DFT results

When Al3As6Ga4P (R3m, no. 160) (+3% [0001] uniaxial strain) is calculated with HSE06 (remark: without LO-TO splitting), the highest Γ-point phonon frequency is 404 cm-1. Experimentally, unstrained ZnGa2O4 (Fd-3m) has a highest zone-centre phonon of 706 cm⁻¹ (powder, Raman). When spinel zinc gallate (-1.5% [110] uniaxial strain) is calculated with HSE06 (remark: without LO-TO splitting), the highest Γ-point phonon frequency is 721 cm-1. We ran AM05 on LiNaTe (F-43m, no. 216) (remark: without LO-TO splitting) and found that its highest Γ-point phonon frequency is 229 cm-1. We ran r2SCAN on CsRbPdCl4 (Pmmm) (remark: without LO-TO splitting) and found that its highest Γ-point phonon frequency is 316 cm-1. We ran MACE-MPA-0 (machine-learned potential) on Zr4CdGa (I422) (remark: without LO-TO splitting) and found that its highest Γ-point phonon frequency is 177 cm-1. We ran LDA on CuNb2Sb3 (P-4m2, no. 115) (remark: without LO-TO splitting) and found that its highest Γ-point phonon frequency is 236 cm-1. When PdTe5 (P2/m, no. 10) (+1.8% [100]/[010] shear strain) is calculated with PBEsol (remark: without LO-TO splitting), the highest Γ-point phonon frequency is 178 cm-1. In experiments on unstrained CdTe (F-43m), the highest zone-centre phonon is 141 cm⁻¹ (Raman scattering). When CdTe (cadmium telluride) (+0.8% [110] uniaxial strain) is calculated with PBEsol (remark: without LO-TO splitting), the highest Γ-point phonon frequency is 141 cm-1. We ran LDA on α-SnS (Pnma) (-3% biaxial strain in the (001) plane) (remark: without LO-TO splitting) and found that its highest Γ-point phonon frequency is 289 cm-1. When BaFNaTe (P4/nmm, no. 129) is calculated with PET-MAD-S 1.6 (machine-learned potential) (remark: without LO-TO splitting), the highest Γ-point phonon frequency is 291 cm-1. When AgCs3Te (P63/m, no. 176) (ε = -1.5% along [0001], all other strain components zero) is calculated with PBEsol (remark: without LO-TO splitting), the highest Γ-point phonon frequency is 174 cm-1. We ran rVV10 on PtS2SnTe2 (P2/m, no. 10) (-1.2% [100] uniaxial strain) (remark: doubtful: it relaxed to a cell whose proportions differ from the given one's by over 8%; without LO-TO splitting) and found that its highest Γ-point phonon frequency is 276 cm-1. When B2Nb4SnTe (P-6m2, no. 187) (+2.4% [11-20] uniaxial strain) is calculated with r2SCAN (remark: without LO-TO splitting), the highest Γ-point phonon frequency is 619 cm-1. We ran r2SCAN+D3(BJ) on F (fluorine) (R-3m, no. 166) (at 1 gigapascals) (remark: without LO-TO splitting) and found that its highest Γ-point phonon frequency is 1035 cm-1. When 1T-hafnium diselenide (P-3m1, no. 164) is calculated with r2SCAN+D3(BJ) (remark: without LO-TO splitting), the highest Γ-point phonon frequency is 223 cm-1. In the lab, SnS2 (P-3m1) shows a highest zone-centre phonon of 339 cm⁻¹ (single crystal, room-temperature far-infrared reflectivity). We ran SevenNet-0 (machine-learned potential) on SnS2 (tin disulfide) (P21, no. 4) (remark: without LO-TO splitting) and found that its highest Γ-point phonon frequency is 348 cm-1. When Cd2HgTe6Zn3 (P3m1, no. 156) is calculated with Stillinger-Weber (force field) (remark: without LO-TO splitting), the highest Γ-point phonon frequency is 268 cm-1. We ran r2SCAN on Al2AsGa2N3 (Cm, no. 8) (remark: without LO-TO splitting) and found that its highest Γ-point phonon frequency is 664 cm-1. When Ga3InP3Sb (P3m1, no. 156) (at 2 gigapascals) is calculated with SOGGA (remark: without LO-TO splitting), the highest Γ-point phonon frequency is 378 cm-1. We ran PBEsol on NbPt2V (P4/mmm, no. 123) (remark: without LO-TO splitting) and found that its highest Γ-point phonon frequency is 253 cm-1. We ran HSE06 on Sc2TiAl (Fm-3m) (remark: doubtful; without LO-TO splitting) and found that its highest Γ-point phonon frequency is 269 cm-1. We ran r2SCAN on F6Tl2V (Fm-3m, no. 225) (remark: doubtful: the cells may be in different spin or electronic states, so their differences needn't come from the stated change; without LO-TO splitting) and found that its highest Γ-point phonon frequency is 601 cm-1. We ran HSE06 on Ba2SeH2 (I4/mmm) (remark: without LO-TO splitting) and found that its highest Γ-point phonon frequency is 856 cm-1. When BaSiSr (F-43m, no. 216) is calculated with PBEsol (remark: without LO-TO splitting), the highest Γ-point phonon frequency is 168 cm-1. When unstrained AgAlO2 (3-layer polytype, R-3m) is measured, the highest zone-centre phonon is 711 cm⁻¹ (powder, Raman). When AgAlO2 (P63/mmc) (+1% biaxial strain in the (0001) plane) is calculated with r2SCAN (remark: without LO-TO splitting), the highest Γ-point phonon frequency is 795 cm-1. We ran PBEsol on CdZn3S3Se (R3m) (on the lattice of MgZn3S3Se) (remark: without LO-TO splitting) and found that its highest Γ-point phonon frequency is 347 cm-1. We ran HSE06 on MgSr2Zn (P4/mmm, no. 123) (+2.25% [100]/[001] shear strain) (remark: without LO-TO splitting) and found that its highest Γ-point phonon frequency is 163 cm-1. We ran PET-OMat-S (machine-learned potential) on NbTiV4 (F-43m, no. 216) (remark: without LO-TO splitting) and found that its highest Γ-point phonon frequency is 321 cm-1. When Mg2AsCl (P4/mmm) is calculated with PBEsol (remark: without LO-TO splitting), the highest Γ-point phonon frequency is 310 cm-1. In the lab, GaS (P63/mmc) shows a highest zone-centre phonon of 359 cm⁻¹ (layered hexagonal, Raman spectroscopy). We ran LDA on β-GaS (P63/mmc) (remark: without LO-TO splitting) and found that its highest Γ-point phonon frequency is 375 cm-1. When AlLa3S (Pm-3m, no. 221) (lattice fixed to that of La3ScS) is calculated with PET-OMat-S (machine-learned potential) (remark: without LO-TO splitting), the highest Γ-point phonon frequency is 333 cm-1. When C54 titanium disilicide (-2.4% [100] uniaxial strain) is calculated with HSE06 (remark: without LO-TO splitting), the highest Γ-point phonon frequency is 448 cm-1.